{"compound": "C15 TaV2", "method": "DFT-PBEsol", "formation enthalpy [eV per atom]": -0.11}
{"compound": "AlB3As4", "space_group": "R3m", "method": "PET-MAD-S 1.6 (machine-learned potential)", "remark": "without LO-TO splitting", "highest Γ-point phonon frequency [cm-1]": 670}
{"compound": "Sc2S3", "space_group": "C2/m", "system": "-0.75% uniaxial strain along [010]", "method": "DFT-PBEsol", "remark": "doubtful", "static dielectric constant": 20.6}
{"compound": "monoclinic VBiO4", "space_group": "C2/c, no. 15", "method": "DFT-HSE06", "computed min. direct gap [eV]": 3.490}
{"compound": "trimolybdenum phosphide", "space_group": "Pm-3n, no. 223", "method": "TM", "remark": "doubtful", "average DOS within approximately ±0.2 eV of the Fermi level [states/eV per atom]": 0.544}
{"compound": "V2Ni2PtPd", "space_group": "Pmm2, no. 25", "system": "biaxial ε∥ = -1.5%, (100) plane", "method": "CHGNet 0.3.0 (machine-learned potential)", "cell volume per atom [A^3/atom]": 13.0}
{"compound": "BaHfP2", "space_group": "R-3m, no. 166", "method": "DFT-HSE06", "remark": "without LO-TO splitting", "highest Γ-point phonon frequency [cm-1]": 322}
{"compound": "CsLi2As", "space_group": "Pmmn, no. 59", "method": "mTASK", "electron band mass [m_e]": 0.46}
{"compound": "Cs2MoF5", "space_group": "P4/mmm, no. 123", "system": "biaxial ε∥ = +1.5%, (001) plane", "method": "PET-OMat-S (machine-learned potential)", "remark": "not the ground state; without LO-TO splitting", "highest Γ-point phonon frequency [cm-1]": 507}
{"compound": "BaSiTeO6", "space_group": "P-6c2, no. 188", "method": "DFT-PBEsol", "remark": "without LO-TO splitting", "highest Γ-point phonon frequency [cm-1]": 789}
{"compound": "Y6AsPS4", "space_group": "C2/m", "method": "r2SCAN+D3(BJ)", "cell volume per atom [A^3/atom]": 21.7}
{"compound": "ZnAl2Se4", "space_group": "P-42m", "experiment": "ZnAl2Se4 (I-4): volume 23.58 Å³/atom (diffraction)", "method": "DFT-PBEsol", "cell volume per atom [A^3/atom]": 23.3}
{"compound": "Li2NaInCl6", "space_group": "R3, no. 146", "system": "biaxial ε∥ = -0.8%, (10-10) plane", "method": "PET-OMat-S (machine-learned potential)", "E_strained − E_unstrained [meV/atom]": 0.373, "direction-averaged in-plane stress σip (positive for tension) [GPa]": -0.330}
{"compound": "NbVCu8", "space_group": "Cmmm, no. 65", "method": "DFT-PBEsol", "cell volume per atom [A^3/atom]": 12.1}
{"compound": "MgCd2HgS4", "space_group": "I-42m, no. 121", "system": "biaxial ε∥ = +0.5%, (001) plane", "method": "DFT-PBEsol", "remark": "without LO-TO splitting", "highest Γ-point phonon frequency [cm-1]": 339}
{"compound": "ZnIn2SnN4", "space_group": "I-42m, no. 121", "method": "DFT-PBEsol", "formation enthalpy [eV per atom]": -0.01}
{"compound": "YScIn2N4", "space_group": "P2/m, no. 10", "method": "DFT-r2SCAN", "cell length a [angstrom]": 5.647, "b lattice parameter [angstrom]": 3.346, "unit-cell edge length c [angstrom]": 5.792, "calculated density [g/cm³]": 6.771, "mean nearest-neighbour distance [angstrom]": 2.320, "lattice parameter β (conventional cell) [deg]": 110.0}
{"compound": "potassium hexafluorotantalate", "space_group": "R-3m, no. 166", "method": "TASK", "directionally averaged hole effective mass (harmonic mean) [m_e]": 3.789}
{"compound": "GeSi5", "space_group": "Imm2", "system": "+3% uniaxial strain along [001], other dimensions held", "method": "DFT-PBEsol", "computed VBM–CBM gap [eV]": 0.33}
{"compound": "Ba3HfSn2O9", "space_group": "P-3m1, no. 164", "method": "DFT-PBEsol", "remark": "doubtful", "directionally averaged hole effective mass (harmonic mean) [m_e]": 1.101}
{"compound": "Sc2AsO2", "space_group": "I4/mmm, no. 139", "method": "r2SCAN+SOC", "average DOS within approximately ±0.2 eV of the Fermi level [states/eV per atom]": 0.126}
{"compound": "SrCaAuAl", "space_group": "Amm2", "system": "on the lattice of SrCaAuZn", "method": "HSE12", "average DOS within approximately ±0.2 eV of the Fermi level [states/eV per atom]": 0.630, "average electron speed at the Fermi level [10⁵ m/s]": 5.374}
{"compound": "Co3RuGeSi3", "space_group": "R3, no. 146", "method": "mBEEF", "net spin moment [μB/atom]": 0.17}
{"compound": "Zr2InAl", "space_group": "P4/mmm, no. 123", "system": "biaxial ε∥ = -0.5%, (100) plane", "method": "DFT-HSE06", "computed VBM–CBM gap [eV]": 0.00}
{"compound": "Sr2SeH2", "space_group": "P-3m1, no. 164", "method": "DFT-HSE06", "computed VBM–CBM gap [eV]": 2.68}
{"compound": "Ag2CoAl3", "space_group": "P4/mmm, no. 123", "method": "DFT-HSE06", "minimum optical phonon frequency ω_min at the Γ point (imaginary modes negative) [cm-1]": 67.12}
{"compound": "Ba2LuO3F", "space_group": "P4/nmm", "method": "DFT-HSE06", "computed VBM–CBM gap [eV]": 4.84}
{"compound": "Ca2ZnNi2", "space_group": "Immm, no. 71", "system": "lattice fixed to that of Ca2MgNi2", "method": "PET-OMat-S (machine-learned potential)", "remark": "without LO-TO splitting", "highest Γ-point phonon frequency [cm-1]": 192}
{"compound": "Bi6O8S", "space_group": "R-3, no. 148", "method": "SevenNet-0 (machine-learned potential)", "formation enthalpy [eV per atom]": -1.16}
{"compound": "EuLaPt2Zn2", "space_group": "P-3m1, no. 164", "method": "DFT-PBEsol", "bulk elastic modulus [GPa]": 80}
{"compound": "Ta2Ti2CN3", "space_group": "P3m1, no. 156", "method": "DFT-r2SCAN", "calculated density [g/cm³]": 10.10, "mean nearest-neighbour distance [angstrom]": 2.181, "cell length a [angstrom]": 2.949, "unit-cell edge length c [angstrom]": 11.17, "mean Ti-site bond distance (CN = 6) [angstrom]": 2.189}
{"compound": "RaSrSeTe", "space_group": "R3m", "method": "DFT-r2SCAN", "static dielectric constant": 11.5}